Simulation summary

Mg3BN3 (R-3c)
functional: r2SCAN
volume: 10.3 Å³/atom
lab value: Mg3BN3 (P63/mmc): volume 12.46 Å³/atom (diffraction)

TaFeRuAl (No. 216)
functional: r2SCAN
net magnetic moment: 0.00 μB/atom

Cs₃Ni₂I₇ (No. 139)
functional: r2SCAN+rVV10
formation energy: -1.02 eV/atom

CsTaBr6 (C2/c)
functional: HSEsol
calculated band gap: 2.99 eV

CsTaO₃ (No. 160)
functional: r2SCAN
density: 8.14 g/cm³
energy above competing phases: 204 meV/atom
cohesive energy: 6.08 eV/atom

LuIr₃Te₆ (No. 148)
functional: r2SCAN+D4
calculated band gap: 0.12 eV

Fe₉N₈ (No. 160)
functional: r2SCAN
formation energy: -0.05 eV/atom

NbGa4 (P4/nmm)
functional: PBE
density: 7.39 g/cm³
cohesive energy: 3.73 eV/atom
states at Fermi level: 0.20 per eV per atom

Rb₂SiTe₂S (No. 12)
functional: r2SCAN
calculated band gap: 1.25 eV

RuPtAl2 (P4/mmm)
functional: r2SCAN
density: 10.63 g/cm³
cohesive energy: 5.77 eV/atom
states at Fermi level: 0.197 per eV per atom

C14 ScFe₂ (No. 194)
functional: PBE
largest atomic moment: 1.71 μB
magnetisation: 0.74 T
size of the spin polarisation at Fermi level: 17 %
lead of parallel spins over the best other order: 40 meV per magnetic atom
lab value: net moment 0.773 μB/atom (at 4 K, from magnetisation isotherms, on a powder)

LaRuSi₂ (No. 11)
functional: r2SCAN
volume: 19.1 Å³/atom

EuBiSe₂F (No. 129)
functional: r2SCAN
volume: 24.4 Å³/atom

AgInAt₂ (No. 140)
functional: HSE06
volume: 36.3 Å³/atom

Sr₂Fe₄CP₃ (No. 38)
functional: r2SCAN
density: 5.07 g/cm³
energy above competing phases: 106 meV/atom
cohesive energy: 4.55 eV/atom
states at Fermi level: 0.32 per eV per atom

cubic double perovskite Sr₂MnMoO₆
functional: r2SCAN+U
net magnetic moment: 0.00 μB/atom

Y₂WO₆ (No. 13)
functional: r2SCANh
calculated least direct gap: 4.69 eV
calculated band gap with spin-orbit coupling: 4.60 eV
density: 6.83 g/cm³
energy above competing phases: -62 meV/atom
lab value: Y2WO6 (P21/m): density 6630 kg/m³

Na₂Ca₃Bi₃ (No. 193)
functional: PBE
net magnetic moment: 0.00 μB/atom

Fe₃PdB (No. 221), double counting: fixed, kelvin: 600
functional: PBEsol+DMFT at 600 K with a fixed double counting, paramagnetic
paramagnet's gap by DMFT: 0.0 eV
mass enhancement by DMFT: 4.1
electronic heat capacity coefficient γ by DMFT, per formula unit: 124.2 mJ/(mol K²)
paramagnet's largest lasting local moment along one axis by DMFT: 1.9 μB
largest instantaneous local moment along one axis by DMFT: 2.41 μB

Ir₂MnSn (No. 139)
functional: r2SCAN
density: 15.01 g/cm³
energy above competing phases: 34 meV/atom
cohesive energy: 5.51 eV/atom
states at Fermi level: 0.26 per eV per atom

KNa2MnH5 (I4/mcm)
functional: r2SCAN
formation energy: -0.19 eV/atom

AgPdCrF₆ (No. 216)
functional: r2SCAN+U
density: 4.79 g/cm³
energy above competing phases: 70 meV/atom

Co2AsO3(AsO4) (P1)
functional: r2SCAN+U
formation energy: -1.20 eV/atom

full-Heusler Fe₂CoGa (No. 225)
functional: PBE
largest atomic moment: 2.25 μB
magnetisation: 1.50 T
size of the spin polarisation at Fermi level: 60 %
lead of parallel spins over the best other order: 94 meV per magnetic atom
lab value: saturation moment per atom 1.27 μB (L2_1)

LiFePd₂ (No. 225)
functional: r2SCAN
formation energy: -0.28 eV/atom

TiSnO3 (R-3)
functional: PBE
net magnetic moment: 0.00 μB/atom

elpasolite Na₂LiAlH₆
functional: r2SCAN
net magnetic moment: 0.00 μB/atom

Mn2VO4 (Pna21)
functional: r2SCAN+U
density: 4.40 g/cm³
energy above competing phases: 73 meV/atom

cotunnite TaON
functional: r2SCAN
calculated least direct gap: 2.66 eV
lab value: TaON (C2/m): smallest direct gap 2.59 eV (powder, optical)

Mn₂Pd₅Ge (No. 123)
functional: PBE
volume: 15.0 Å³/atom

CsMoF₆ (No. 12)
functional: PBE
largest atomic moment: 0.51 μB
magnetisation: 0.07 T
lead of parallel spins over the best other order: 0.0 meV per magnetic atom

U3Os3Sb4 (I-42d)
functional: r2SCAN+rVV10
calculated band gap: 0.00 eV